Calculated properties

[HISS] BaAgSi (space group P63/mmc, No. 194), (11-20) face, film thickness 6.6 Å: workfunction = 3.0 eV
[r²SCAN] VMo (space group P4/nmm, No. 129), (1 1 0) face, film thickness 10.8 Å: γ_surf = 2.9 J m⁻²
[r²SCAN] Ti6Fe3CoZn2 (space group I4mm, No. 107) (remark: doubtful): magnetization M = 0.1 Bohr magnetons per atom
[GGA-PBEsol] dizirconium silicide (Zr2Si) (space group I4/mcm, No. 140), substitutional Na impurity at the Si site, dopant: Na, 12.5%: near-Fermi-level density of states (DOS, window half-width ≈ 0.4 eV) = 0.678 states/eV per atom
[HSE06] A15 trimolybdenum silicide, substitutional Ca impurity at the Mo site, 1 out of 24: substitutional energy = 3.3 eV
[r²SCAN] Nb4ZnSnC2 (space group P-6m2, No. 187), neutral Zn antisite on the Sn site, 32-atom host supercell: average displacement of first-nearest-neighbor atoms away from the defect site = -0.012 Å, maximum host-atom displacement = 0.024 Å
[r²SCAN] Pd2NiZn (space group Fm-3m, No. 225), substitutional Pt impurity at the Pd site, 1 out of 16 (remark: doubtful: the cells may be in different spin or electronic states, so their differences needn't come from the stated change): near-Fermi-level density of states (DOS, window half-width ≈ 0.4 eV) = 0.646 states/eV per atom, spin polarization near EF = -65.41 %, total spin magnetic moment of the cell = 7.495 μB, largest on-site spin moment = 0.967 μB
[r²SCAN] spinel cadmium indate (space group Fd-3m, No. 227), substitutional Cu impurity at the In site, 1 out of 8: substitutional energy = 3.6 eV
[r²SCAN] Mn3Fe4 (space group I4mm, No. 107), (1 0 0) face, film thickness 3.7 Å: magnetization M = 3.2 Bohr magnetons per atom
[HSE06] stannite Cu2HgSnTe4: calculated largest spacing between adjacent energy levels near the Fermi level = 0.450 eV, calculated ε(lowest unoccupied) − ε(highest occupied) = 0.450 eV
[WC] L12 titanium trialuminide (space group Pm-3m, No. 221), substitutional Bi impurity at the Ti site, 1 out of 8 (remark: doubtful: it includes the strain energy of another functional's geometry): substitutional energy = 4.1 eV
[MACE-MPA-0 (machine-learned potential)] Ti4N2AsSb (space group P-6m2, No. 187), substitutional Se impurity at the N site, 1 out of 8: substitutional energy = 3.0 eV
[GGA-PBEsol] YSc2Pd4In (space group R-3m, No. 166), (10-10) face, film thickness 5.4 Å: workfunction = 3.5 eV
[TM] La3P2S (space group P-3m1), (11-20) surface, 4.2 Å film: workfunction = 2.4 eV
[HSE06] samarium nitride (SmN) (space group Fm-3m, No. 225) (remark: doubtful: the run may have ended in a false, metastable or unconverged electronic or spin state): near-Fermi-level density of states (DOS, window half-width ≈ 0.4 eV) = 1.026 states/eV per atom, spin polarization near EF = 100 %, largest on-site spin moment = 5.260 μB [lab value: ordered moment = 0.035 μB (for Sm)]
[GGA-PBEsol] Pd5CuIn4 (space group P4/mmm, No. 123) (remark: without LO-TO splitting): highest optical phonon frequency at Γ = 185 cm^-1